NbRbSe$_{4}$Tl$_{2}$ (I$\bar{4}$2m, no. 121) by HSE06 -> theoretical smallest direct gap 2.772 eV
Al$_{2}$Ru$_{3}$W (P4/mmm, no. 123) by PBEsol+DMFT -> largest local d moment surviving at long times in the paramagnet 0.062 μ_B, largest instantaneous d-shell magnetic moment 1.480 μ_B, mass enhancement factor 1.087
As$_{2}$Ba$_{3}$In$_{2}$P$_{2}$ (C2, no. 5) by r2SCAN -> mean nearest-neighbour (NN) distance of phosphorus for a coordination number of 2 2.614 Å, mean nearest-neighbour (NN) distance of arsenic for a coordination number of 2 2.693 Å
gold, ε$_{biax}$ = +1.5% in the (111) plane by PBEsol -> resistivity ρ at 300 K 2.5 μΩ-cm [expt.: unstrained Au (Fm-3m): resistivity = 2.2 μΩ cm (bulk value)]
B$_{2}$MgS$_{3}$Se (Cm, no. 8), ε$_{biax}$ = +2.25% in the (100) plane, all other strains zero by r2SCAN -> theoretical smallest direct gap 2.501 eV
BiF$_{4}$O$_{4}$P$_{3}$ (P1, no. 1) by rVV10 (remark: without LO-TO splitting) -> ω$_{max}$(Γ) 994 cm-1
C$_{5}$Si$_{3}$TiW (P3m1, no. 156) by LDA -> N(E) within ~0.2 eV of E$_{F}$ 0.339 states/eV per atom
VIr (P4/mmm), on the lattice of VNi by PET-OMat-S (machine-learned potential) (remark: without LO-TO splitting) -> ω$_{max}$(Γ) 344 cm-1
Ba$_{2}$Ge$_{3}$Rh$_{2}$Si$_{3}$ (C2, no. 5), -1.5% uniaxial strain parallel to [001] by HSE06 -> N(E) within ~0.2 eV of E$_{F}$ 0.347 states/eV per atom, strain energy 1.655 meV atom⁻¹, uniaxial stress σ (positive in tension) -1.790 GPa
cuprite red copper oxide, applied [110]–[001] shear of +3% by rigid-ion Morse (force field) (remark: without LO-TO splitting) -> ω$_{max}$(Γ) 708 cm-1 [expt.: unstrained Cu2O (cuprite, Pn-3m): highest zone-centre phonon = 605 cm⁻¹ (single crystal, infrared reflectance with Kramers-Kronig transformation)]
As$_{2}$CrTa (P$\bar{3}$m1, no. 164) by LDA -> N(E) within ~0.4 eV of E$_{F}$ 0.705 states/eV per atom, highest spin magnetic moment among all atomic sites 2.537 μ_B
MgPt$_{2}$Si$_{2}$Sr (P$\bar{3}$m1, no. 164) by PET-OMAD-S (machine-learned potential) -> heat of formation -0.86 eV atom⁻¹
MoTa$_{2}$W$_{2}$ (I4mm, no. 107) by HSE12s -> N(E) within ~0.2 eV of E$_{F}$ 0.478 states/eV per atom
MoTi$_{2}$ (P4/mmm, no. 123) by HSE06 -> theoretical electronic band gap 0.00 eV
FInSe (C2/m, no. 12) by LDA -> effective mass of electrons 0.19 mₑ
Ca3MgO4 (Cmmm), +1.6% uniaxial strain along [001] by PBEsol -> lowest zone-center optical phonon frequency (negative if imaginary) 120.4 cm-1, orientationally averaged electronic relative permittivity ε$_{r}$,∞ 3.799, static refractive index n(0) averaged over directions 1.949
AsGaIn$_{5}$P$_{5}$ (P3m1, no. 156), ε$_{biax}$ = -1% in the (11$\bar{2}$0) plane by r2SCAN -> lattice parameter a 4.124 Å, unit-cell parameter c 20.16 Å, density ρ 4.846 g/cc, ⟨d$_{NN}$⟩ 2.500 Å, minimum first-shell distance around As 2.575 Å, distance from As to its farthest first-shell neighbor 2.611 Å
As$_{2}$In$_{4}$NP (I$\bar{4}$, no. 82) by PET-OMAD-S+D3(BJ) (machine-learned potential) (remark: without LO-TO splitting) -> ω$_{max}$(Γ) 494 cm-1
AuGaHf$_{4}$N$_{2}$ (P$\bar{6}$m2, no. 187) by r2SCAN+SOC -> heat of formation -1.21 eV atom⁻¹
AlIn3O6 (R3) by r2SCAN -> atomic volume 11.5 Å^3/atom
As$_{4}$Bi$_{3}$O$_{16}$Sc (P2, no. 3) by PBEsol -> theoretical electronic band gap 3.03 eV
B19 PtV (Pmma, no. 51), +1.5% uniaxial strain parallel to [001] by r2SCAN -> N(E) within ~0.2 eV of E$_{F}$ 0.986 states/eV per atom, avg. Fermi velocity v$_{F}$ 3.240 10⁵ m/s, strain energy 3.129 meV atom⁻¹, uniaxial stress σ (positive in tension) 4.762 GPa
Ga$_{3}$IrRh$_{2}$Sc$_{3}$ (P$\bar{6}$2m, no. 189) by HSE06 -> theoretical electronic band gap 0.00 eV
ferroelectric orthorhombic hafnium(IV) oxide, ε$_{biax}$ = -1% in the (001) plane by r2SCAN -> strain energy 3.420 meV atom⁻¹, ⟨σ$_{∥}$⟩ (tension positive) -5.015 GPa